Within r2SCAN, Pt7Co in Fm-3m is found to have a density of electronic states g(E) within roughly 0.2 eV on either side of the Fermi level of 0.983 states/eV per atom, an electron spin polarization in an energy window around EF of -14.41 % and a largest single-site spin moment (m_max) of 2.356 Bohr magnetons.

Rh3CuAl4 in Pmmm, No. 47 was studied in RPA@PBEsol (remark: doubtful: it includes the strain energy of another functional's geometry), where its ΔHf equals -0.86 eV atom⁻¹.

Within HSE06, SrO2 in C2/c, No. 15 ([010], [001] shear strain component = +2.25%) (remark: doubtful: the differences between the cells may be largely numerical noise or rounding) is found to have an orientationally averaged effective hole mass (harmonic average) of 1.608 m₀.

MnAlGe in Pmmn, No. 59 (↑↓↑↓ spin order) was studied in PBEsol, where its density of electronic states g(E) within roughly 0.4 eV on either side of the Fermi level equals 0.844 states/eV per atom and its largest single-site spin moment (m_max) equals 2.000 Bohr magnetons. When MnAlGe (P4/nmm) is measured, the ordered moment is 1.4 μB (powder, for Mn, neutron diffraction).

Within PET-MAD-S 1.6 (machine-learned potential), PbSnS2 in P4/mmm is found to have a volume of 25.8 A^3/atom.

Within r2SCAN, YZrTiNi9 in R3m, No. 160 is found to have a volume of 13.0 A^3/atom.

Within PBEsol, In2B2PAs3 in Cm, No. 8 ((010)-plane biaxial strain: -1.5%) is found to have a volume of 19.0 A^3/atom.

Within MS-B86bl, C6H2Br4 in P21/c, No. 14 (remark: doubtful: it includes the strain energy of another functional's geometry) is found to have a ΔHf of 0.11 eV atom⁻¹.

Within rev-vdW-DF2, orthorhombic Bi2S3 (-3% axial strain in the [001] direction) is found to have a me* of 0.55 m₀. Measurements on Bi2S3 (Pnma) find an electron mass of 0.76 m_e (polycrystal, 3.4e+19 carriers per cm³, 295 K).

Ta2CrOs in P4/mmm, No. 123 was studied in PET-OMat-S (machine-learned potential), where its arithmetic mean of the Voigt and Reuss shear moduli equals 109.8 GPa, its VRH Young's modulus equals 287.1 GPa, its elastic stiffness constant C11 equals 411.6 GPa, its elastic stiffness constant C12 equals 163.8 GPa, its elastic stiffness constant C13 equals 163.7 GPa and its elastic stiffness constant C33 equals 428.6 GPa.

Within WC, ScBiS3 in P-1 (P-1 order with 58% unlike pairs) (remark: doubtful: it includes the strain energy of another functional's geometry) is found to have a ΔHf of -1.20 eV atom⁻¹.

TaW2Al5 in P4/mmm, No. 123 was studied in EAM (force field) (remark: doubtful: it relaxed to a cell whose proportions differ from the given one's by over 8%), where its frequency of the lowest Γ-point optical mode (negative values denote imaginary frequencies) equals 58.91 cm^-1.

Within PBEsol, MnCu4S5 in I-4, No. 82 ((001)-plane biaxial strain: -2%) is found to have a cell parameter a of 7.954 angstrom, a c of 5.288 angstrom, a mass per unit volume of 4.660 g cm⁻³, a mean distance to the closest neighbouring atom of 2.166 angstrom, a shortest center-to-vertex distance in the S coordination polyhedron of 2.119 angstrom and a longest S–X distance (X = first-shell neighbor) of 2.262 angstrom.

Within PET-OMat-S (machine-learned potential), La2Cr2CSi2 in I4/mmm, No. 139 is found to have a B0 of 72 GPa.

Within PBEsol, BaMnOsO6 in P312, No. 149 ((0001)-plane biaxial strain: -1.5%) (remark: doubtful) is found to have a strain energy of 5.500 meV per atom and a mean in-plane normal stress in the tension-positive convention of -3.985 GPa.

C2H4O2SSe in Pc (at 1.5 GPa) was studied in RS-DDH, where its calculated energy band gap equals 5.33 eV.

Within r2SCAN, Mg3SeTe2 in P-3m1, No. 164 (remark: without LO-TO splitting) is found to have a highest-frequency Γ mode without LO–TO splitting of 293 cm^-1.

C4H8N2S2 in C2/c, No. 15 (under 2 GPa) was studied in PBEsol+D3(BJ), where its calculated energy band gap equals 3.34 eV.

Within PBEsol, Pb2ZrO4 in I4/mmm, No. 139 is found to have a ΔHf of -2.05 eV atom⁻¹.

Within MACE-MPA-0+D3(BJ) (machine-learned potential), C4H6N4O4 in R-3, No. 148 (remark: doubtful: it relaxed to a cell whose proportions differ from the given one's by over 8%) is found to have a frequency of the lowest Γ-point optical mode (negative values denote imaginary frequencies) of 44.05 cm^-1.

Within LDA+U, ZrTiO4 in I41md (at 6 GPa) is found to have an orientationally averaged effective hole mass (harmonic average) of 1.924 m₀.

V2MoTe6 in P-6m2, No. 187 was studied in rev-vdW-DF2, where its magnetization M equals 0.20 μB per atom.

Within PBEsol, ordered SrNi2Mg1.5Zn1.5 in P2/m, No. 10 is found to have a B0 of 68 GPa.

Within PET-MAD-S 1.6 (machine-learned potential), Mg3Y3ZnSi2 in P-62m is found to have an arithmetic mean of the Voigt and Reuss shear moduli of 48.39 GPa, a VRH Young's modulus of 116.3 GPa, an elastic stiffness constant C11 of 119.8 GPa, an elastic stiffness constant C12 of 24.43 GPa, an elastic stiffness constant C13 of 47.08 GPa and an elastic stiffness constant C33 of 108.1 GPa.

Within GW (G0W0 from r2SCAN), C9H8ClNO3 in P-1, No. 2 (under 1.5 GPa) is found to have a calculated energy band gap of 5.33 eV.

Ni5Li2Sn in I4/mmm, No. 139 was studied in SevenNet-0 (machine-learned potential) (remark: doubtful: it relaxed to a cell whose proportions differ from the given one's by over 8%), where its frequency of the lowest Γ-point optical mode (negative values denote imaginary frequencies) equals 118.1 cm^-1.

CdMn2SSe2 in Imm2, No. 44 (in the CdZn2SSe2 lattice) was studied in HSE06, where its magnetization M equals 1.67 μB per atom.

Bi3AsS2Te4 in R3m, No. 160 was studied in r2SCAN+D3(BJ), where its ΔHf equals -0.20 eV atom⁻¹.

ordered Cd0.25Hg0.25Zn0.5Te in Pm, No. 6 ((001)-plane biaxial strain: +1.2%) was studied in r2SCAN, where its orientationally averaged effective hole mass (harmonic average) equals 0.193 m₀, its strain energy equals 2.165 meV per atom and its mean in-plane normal stress in the tension-positive convention equals 0.947 GPa.

VP2S6 in R3, No. 146 was studied in rev-vdW-DF2, where its magnetization M equals 0.11 μB per atom.

Within vdW-DF, delafossite LaCuO2 in R-3m, No. 166 ((11-20)-plane biaxial strain: +1.5%) (remark: doubtful) is found to have an orientationally averaged effective hole mass (harmonic average) of 2.281 m₀.

Li2MoF6 in P312, No. 149 was studied in rSCAN, where its magnetization M equals 0.22 μB per atom.